At the PET-OMat-S (machine-learned potential) level, Ba4Mg8SnBiAs6 (I-42m) shows a V/N of 27.1 Å³/atom.

At the r2SCAN level, tetragonal Sc2FeSn4Ge2 (I4/mmm, #139) shows a V/N of 21.2 Å³/atom.

According to PBEsol, monoclinic PtAgCu2 (P2/m, #10) has a V/N of 13.8 Å³/atom.

According to PBEsol, cubic ScLi4Sn (F-43m, #216) has a V/N of 17.5 Å³/atom.

According to SevenNet-l3i5 (machine-learned potential), monoclinic K2Li4LuScSb4 (C2/m, #12) has a V/N of 26.7 Å³/atom.

At the CHGNet 0.3.0 (machine-learned potential) level, trigonal Si3C2Sn (P3m1, #156) (under 12 GPa pressure) (remark: doubtful: it relaxed to a cell whose proportions differ from the given one's by over 8%) shows a V/N of 13.9 Å³/atom.

At the MACE-MPA-0 (machine-learned potential) level, Cr2Mn3Al (P4/mmm) shows a V/N of 11.8 Å³/atom.

At the r2SCAN level, tetragonal YAlTa2O8 (I-4, #82) shows a V/N of 10.8 Å³/atom.

According to PET-OMat-S (machine-learned potential), LaNiGa3 (I4mm) (+0.75% uniaxial strain along [001]) has a V/N of 19.1 Å³/atom.

According to PBEsol, rhombohedral Fe3Co2Sn3 (R3m, #160) (under 3 GPa pressure) has a V/N of 13.6 Å³/atom.

According to r2SCAN, MnPd2In (Fm-3m) (+2% biaxial strain in the (001) plane) has a V/N of 16.3 Å³/atom.

In the lab, Rb2UF6 (Cmcm) shows a volume of 17.70 Å³/atom (diffraction). According to r2SCAN, Rb2UF6 (P-62m) has a V/N of 16.8 Å³/atom.

At the PBEsol level, rhombohedral NaLi2Rh3Se6 (R-3, #148) shows a V/N of 18.6 Å³/atom.

At the PBEsol level, tetragonal MgHgSi2P4 (I-4, #82) shows a V/N of 20.8 Å³/atom.

At the rVV10 level, monoclinic VSnPtSe6 (Cm, #8) (ferromagnetic order) shows a V/N of 23.4 Å³/atom.

According to LDA, W3Mo2 (Fmmm) has a V/N of 15.3 Å³/atom.

Experiment gives Sn (I41/amd) a volume of 27.05 Å³/atom (diffraction). According to PET-OMAD-S (machine-learned potential), rhombohedral Sn (R-3m, #166) has a V/N of 26.3 Å³/atom.

At the PET-OMat-S (machine-learned potential) level, tetragonal CaZr2Pt3 (P4/mmm, #123) shows a V/N of 20.4 Å³/atom.

At the HSE06 level, cubic SbTe (Fm-3m, #225) shows a V/N of 30.5 Å³/atom.

At the PET-MAD-S 1.6+D3(BJ) (machine-learned potential) level, ZrPt2Se6 (C2/m) (+1.2% biaxial strain in the (001) plane) shows a V/N of 22.7 Å³/atom.

As measured, C8H7BrO2 (P-1) at ambient pressure has a volume of 10.70 Å³/atom (173 K, diffraction). At the PET-OMat-S+D3(BJ) (machine-learned potential) level, C8H7BrO2 (P-1) (at 4 GPa) shows a V/N of 8.7 Å³/atom.

At the PBEsol level, tetragonal WCrS6 (P4/nmm, #129) shows a V/N of 27.3 Å³/atom.

According to PET-OMAD-S (machine-learned potential), orthorhombic Ti4CN3 (Cmmm, #65) (uniaxially strained by -1.6% along [010]) has a V/N of 9.3 Å³/atom.

At the r2SCAN level, cubic BaSrCoVO6 (F-43m, #216) shows a V/N of 11.5 Å³/atom.